Simulation summary

crystal & space group & system & method & remark & result & observed \\
\hline
VFe & Pm-3m & - & r2SCAN & - & volume 13 Å³ per atom & volume = 12.32 Å³/atom (diffraction) \\
Mo6Fe7 & R-3m & (10-14) surface & r2SCAN & - & surface energy 2.8 J/m² & - \\
CdHg2MgSe4 & I-42m & (001)-oriented surface & r²SCAN+rVV10 & - & ionization potential 5.9 eV & - \\
Co4Pt & I4/m & (121)-oriented surface & r²SCAN+rVV10 & - & work function 5.1 eV & - \\
Y12Ni6Sn & Im-3 & (111) surface & r2SCAN & - & adsorption energy of whole CH4 in r2SCAN -0.18 eV & - \\
La3SbTe2 & Immm & - & r²SCAN+rVV10 & - & density 6.43 g/cm³; energy above competing phases -2 meV/atom; cohesive energy 5.16 eV/atom; states at Fermi level 0.53 per eV per atom & - \\
ScSe2Y & R3m & - & r²SCANh & - & calculated band gap 0.0 eV & - \\
Cu2GaAlO4 & P-3m1 & - & r2SCAN & - & volume 10 Å³ per atom & - \\
Cr3Si-type PtTi3 & - & (100)-oriented surface & r²SCAN+rVV10 & - & surface energy 2.5 J/m² & - \\
Ba3O7Ta2 & I4/mmm & - & r²SCAN+rVV10 & - & shear modulus 72 GPa; Young's modulus 188 GPa & - \\
MgAgSb & I-4c2 & - & r²SCAN+rVV10 & - & energy of formation -0.3 eV per atom & - \\
monazite-type bismuth orthophosphate & - & - & r2SCAN & - & volume 12 Å³ per atom & BiPO4 (P21/m): volume = 13.44 Å³/atom (diffraction) \\
CaF48Mn23 & P1 & - & r²SCAN+U & - & largest atomic moment 4.25 μB; magnetisation 0.06 T; lead of parallel spins over the best other order -17 meV per magnetic atom & - \\
K3O8V3 & P-3m1 & - & r²SCAN+U & - & calculated band gap once filled with Li 1.28 eV & - \\
Y3BiO6 & R-3 & - & r2SCAN & - & net moment 0.0 μB per atom & - \\
Hf4O & P2/m & - & r²SCAN+rVV10 & - & energy of formation -1.2 eV per atom & - \\
Pt2Te3 & R-3m & (0001)-oriented surface & RPBE & - & adsorption energy of O by RPBE 2.32 eV; adsorption energy of CO by RPBE -0.01 eV; adsorption energy of O less that of CO by RPBE 2.331 eV & - \\
Ni5Si3 & P63/mcm & H interstitial & r2SCAN & - & binding energy of one added H atom -0.23 eV; volume that one added H atom takes up 1.9 Å³; change of the cell's net moment with one H atom added 0.00 μB & - \\
AlCoFe & P3m1 & (01-12)-oriented surface & RPBE & on the first side of (01−12), next to Al, Co and Fe & barrier to splitting adsorbed N2 in RPBE 1.51 eV; barrier to splitting gaseous N2 in RPBE 1.06 eV; energy of N2's fragments side by side in RPBE -1.06 eV; transition-state energy for splitting N2 in RPBE 1.057 eV & - \\
Cu2LiP2Tb & P-3m1 & - & r2SCAN & - & shear modulus 63 GPa; Young's modulus 154 GPa & - \\
CaIn2Se4 & R-3m & (0001)-oriented surface & r²SCAN+rVV10 & - & ionization potential 5.4 eV & - \\
Ag8Zn3Sc4VF28 & P-1 & - & r2SCAN & - & shear modulus 22 GPa; Young's modulus 58 GPa & - \\
Ba2O16Zr7 & R-3 & - & r2SCAN & - & shear modulus 86 GPa; Young's modulus 224 GPa & - \\
InMg3O36V16 & I4 & - & r²SCAN+U & - & volume 12 Å³ per atom & - \\